Simulation summary

delta-TaNi3 | HISS | cell volume per atom: 11.8 Å³ per atom [experiment: volume = 12.22 Å³/atom (diffraction)]
ordered ScAgCuIn0.5Ga0.5 in No. 115 | HSE06 | DOS near EF (about ±0.2 eV): 0.280 states/eV per atom | single-crystal elastic constant C11: 166.1 GPa | single-crystal elastic constant C12: 39.32 GPa | single-crystal elastic constant C13: 85.37 GPa | single-crystal elastic constant C33: 122.6 GPa | single-crystal elastic constant C44: 60.88 GPa